First-principles data

[DD-RSH-CAM] Zn3BeS4 [P-4m2]: theoretical direct band gap = 4.550 eV
[TASK] NbLi3O4 [I4/mmm], at p = 4.5 GPa: theoretical direct band gap = 2.064 eV
[HLE17] double perovskite Sr2AlTaO6 [Fm-3m]: theoretical direct band gap = 3.857 eV
[DFT-r2SCAN] ordered Hg0.6Zn0.4S [R3m]: theoretical direct band gap = 0.364 eV
[DFT-PBEsol] Pb3Sr2BaS6 [C2/m], cell parameters taken from BaCa2Pb3S6: theoretical direct band gap = 1.619 eV
[PBE0] AlPtTiLi [F-43m], cell parameters taken from LiTiPtGa: theoretical direct band gap = 2.860 eV
[RS-DDH] perovskite TaKO3, starting from the Pm-3m structure: theoretical direct band gap = 4.548 eV; vs experiment: smallest direct gap 4.15 eV (295 K, spectroscopic ellipsometry)
[DFT (LDA)] Zn6S2TeSe3 [P1], -0.75% [001] uniaxial strain: theoretical direct band gap = 1.359 eV
[DFT-PBEsol] Sn3Ge3S2Se2Te2 [Cm] (remark: doubtful: the gap is so narrow that the bands may be crossed or inverted): theoretical direct band gap = 0.051 eV
[evGW0@r2SCAN] HgIn2Se2Te2 [C2]: theoretical direct band gap = 1.354 eV
[DD-RSH-CAM] LaBa2AsO6 [C2/m]: theoretical direct band gap = 7.292 eV
[DFT-HSE06] In3BN3P [P3m1], -1% biaxial strain in the (11-20) plane: theoretical direct band gap = 0.188 eV, E_strained − E_unstrained = 2.967 meV atom⁻¹, mean in-plane stress σ_∥ (positive = tensile) = -3.166 GPa